Simulation summary

Sn3Si2 (space group Imm2, no. 44) ([010] axis strained by +1%, remaining dimensions unchanged) was studied in DFT (r2SCAN), where its mean distance to the nearest neighbour equals 2.612 Å, its shortest distance from Si to its first shell of neighbours equals 2.482 Å and its longest distance from Si to its first shell of neighbours equals 2.640 Å.

Within PET-OMat-S (machine-learned potential), SrAu2AlSn (space group Imm2) is found to have a volume of 24 Å³/atom.

Within DFT-PBEsol, Cd2CaCs2S4 (space group C2/m, no. 12) (in the unit cell of Cs2CaCd2Se4) is found to have a static permittivity of 15.

Within DFT (r2SCAN), Ba2RuZnN (space group P4/mmm) is found to have a volume of 25 Å³/atom.

Mo2WTaP4 (space group Fmm2, no. 42) was studied in DFT (r2SCAN), where its energy of formation equals -0.7 eV/atom.

Ga4Mn (space group Im-3m, no. 229) (under biaxial strain of +2% in the (001) plane, other dimensions fixed) was studied in DFT-PBEsol, where its density of states within about 0.4 eV of the Fermi level equals 0.408 states/eV per atom, its highest zone-centre vibration of the computed cell equals 324.1 cm⁻¹, its largest spin moment on one atom equals 1.169 μB, its energy relative to the unstrained cell equals 9.562 meV/atom and its mean in-plane stress, positive in tension equals 4.320 GPa. In experiments on Ga4Mn (Im-3m), the ordered moment is 0.8 μB (for Mn, at 1.5 K, by neutron powder diffraction, on a polycrystal).

Within DFT (r2SCAN), indium pyrosilicate (In2Si2O7) (space group P2_1/c, no. 14) is found to have a mean distance from the In site to its 6 nearest neighbours of 2.179 Å.

K2H2S (space group C2/c) was studied in DFT (r2SCAN), where its volume equals 21 Å³/atom.